compound & space group & system & experiment & theory & remark & volume [Å³ per atom] \\
\hline
W₂GeSi₃ & Amm2, orthorhombic & -1.5% biaxial strain in the (100) plane & - & GGA-PBE & - & 13.7 \\
CsCl-type MgPd & Pm3̄m, cubic & - & volume 15.78 Å³/atom (diffraction) & DFT-LDA & - & 15.1 \\
AsTe & Fm3̄m, cubic & +2.4% uniaxial strain along [111] & - & GGA-PBEsol & - & 25.1 \\
NiAl7 & C2/m & -0.75% biaxial strain in the (001) plane & - & GGA-PBEsol & - & 14.9 \\
Pd₂Si & Pnnm, orthorhombic & - & Pd2Si (P-62m): volume 13.94 Å³/atom (diffraction) & PET-OMat-S (machine-learned potential) & doubtful: it relaxed to a cell whose proportions differ from the given one's by over 8% & 15.3 \\
Zn3HgSeSTe2 & P3m1 & - & - & Stillinger-Weber (force field) & - & 25.8 \\
TaVS₅ & I4mm, tetragonal & at 4 GPa & - & PET-MAD-S 1.6 (machine-learned potential) & - & 29.1 \\
TaCrH & Amm2, orthorhombic & - & - & MACE-MPA-0 (machine-learned potential) & - & 10.6 \\